Computed values

Compound	Space group	measured	Method	Remark	Result
monoclinic SrZn2F6	No. 12	-	SevenNet-l3i5+D3(BJ) (machine-learned potential)	-	Voigt–Reuss–Hill shear modulus 21.83 GPa; E_VRH 58.45 GPa; VRH Poisson's ratio 0.339; aggregate compressional wave velocity VP 4.692 km s⁻¹; transverse elastic wave velocity in the polycrystal 2.316 km s⁻¹; Debye temperature ΘD from the average sound velocity 313.4 K
alpha-gallium oxide	-	Ga2O3 (C2/m): Poisson's ratio 0.31 (single crystal, resonant ultrasound spectroscopy); Ga2O3 (R-3c): Young's modulus 283.4 GPa (film, (0001) face, nanoindentation); Ga2O3 (β, C2/m): shear modulus 88 GPa (298 K, Voigt average of measured single-crystal stiffnesses)	PET-OMAD-S (machine-learned potential)	-	Voigt–Reuss–Hill shear modulus 92.55 GPa; E_VRH 242.3 GPa; ΔE (vs. C2/m phase) 8.44 meV atom⁻¹; VRH Poisson's ratio 0.309; aggregate compressional wave velocity VP 7.231 km s⁻¹; transverse elastic wave velocity in the polycrystal 3.802 km s⁻¹
tetragonal Zr2Pt2GaP	No. 122	-	PET-OMat-S (machine-learned potential)	-	Voigt–Reuss–Hill shear modulus 50.69 GPa; E_VRH 135.7 GPa; elastic modulus C11 194.9 GPa; elastic modulus C12 114.8 GPa; elastic modulus C13 113.3 GPa; elastic modulus C33 191.7 GPa
tetragonal Ni2CuAl	No. 123	-	EAM (force field)	doubtful: it relaxed to a cell whose proportions differ from the given one's by over 8%	Voigt–Reuss–Hill shear modulus 31.85 GPa; E_VRH 82.10 GPa; elastic modulus C11 88.40 GPa; elastic modulus C12 59.85 GPa; elastic modulus C13 51.75 GPa; elastic modulus C33 81.88 GPa
monoclinic Sc2SnSe3S	No. 8	-	PET-OMat-S (machine-learned potential)	-	Voigt–Reuss–Hill shear modulus 22.46 GPa; E_VRH 57.63 GPa; maximum phonon frequency at Γ (simulation cell) 297.6 cm⁻¹; E_mix (ref. Sc2SnSe4 and Sc2SnS4, both C2/m) -3.814 meV atom⁻¹; VRH Poisson's ratio 0.283; aggregate compressional wave velocity VP 4.149 km s⁻¹
GaB4As4Sb	I-4	-	PET-OMAD-S (machine-learned potential)	-	Voigt–Reuss–Hill shear modulus 80.73 GPa; E_VRH 194.8 GPa; elastic modulus C11 204.7 GPa; elastic modulus C12 55.30 GPa; elastic modulus C13 70.61 GPa; elastic modulus C33 194.2 GPa
Zn3AsClI2	Pm	-	PET-OMAD-S+D3(BJ) (machine-learned potential)	-	Voigt–Reuss–Hill shear modulus 13.66 GPa; E_VRH 36.12 GPa; VRH Poisson's ratio 0.322; aggregate compressional wave velocity VP 3.231 km s⁻¹; transverse elastic wave velocity in the polycrystal 1.657 km s⁻¹; Debye temperature ΘD from the average sound velocity 184.9 K
orthorhombic ordered Cs0.2Rb0.8Cl	No. 71	-	HSE12s	-	Voigt–Reuss–Hill shear modulus 7.84 GPa; E_VRH 20.02 GPa; maximum phonon frequency at Γ (simulation cell) 149.4 cm⁻¹; VRH Poisson's ratio 0.278; aggregate compressional wave velocity VP 2.983 km s⁻¹; transverse elastic wave velocity in the polycrystal 1.655 km s⁻¹
orthorhombic W2Ru3Ir3	No. 38	-	PET-OMAD-S (machine-learned potential)	-	Voigt–Reuss–Hill shear modulus 178.4 GPa; E_VRH 454.9 GPa; VRH Poisson's ratio 0.275; aggregate compressional wave velocity VP 5.587 km s⁻¹; transverse elastic wave velocity in the polycrystal 3.114 km s⁻¹; Debye temperature ΘD from the average sound velocity 427.6 K
tetragonal PtTeO4	No. 82	-	DFT-PBEsol	-	Voigt–Reuss–Hill shear modulus 15.08 GPa; E_VRH 39.66 GPa; elastic modulus C11 114.6 GPa; elastic modulus C12 7.85 GPa; elastic modulus C13 31.85 GPa; elastic modulus C33 27.61 GPa
trigonal BeCd3SeTe3	No. 156	-	PET-OMAD-S+D3(BJ) (machine-learned potential)	-	Voigt–Reuss–Hill shear modulus 15.84 GPa; E_VRH 42.98 GPa; elastic modulus C11 66.88 GPa; elastic modulus C12 38.93 GPa; elastic modulus C13 35.24 GPa; elastic modulus C33 101.6 GPa
triclinic ordered Ag2TiSTe1.5Se0.5	No. 1	-	PET-OMat-S (machine-learned potential)	-	Voigt–Reuss–Hill shear modulus 9.49 GPa; E_VRH 26.35 GPa; VRH Poisson's ratio 0.388; aggregate compressional wave velocity VP 3.132 km s⁻¹; transverse elastic wave velocity in the polycrystal 1.340 km s⁻¹; Debye temperature ΘD from the average sound velocity 149.2 K